Simulation summary

BiInSb4Te9 (Cm), 2D sheet, 1-layer | PBE+D3(BJ) (remark: doubtful) | E_vac − E_VBM 4.97 eV
AlN6Sc3Y2 (010) (C2/m), film thickness 9.7 Å | LDA | E_vac − E_VBM 2.72 eV
orthorhombic germanium monoselenide, 2D sheet, number of layers: 2 | HSE06@PBE | E_vac − E_VBM 4.87 eV [observed: GeSe (orthorhombic (GeS-type, Pnma)): ionisation energy 5.47 eV (photoemission)]
rock-salt lutetium mononitride (001), film thickness 9.4 Å | PBEsol | E_vac − E_VBM 3.32 eV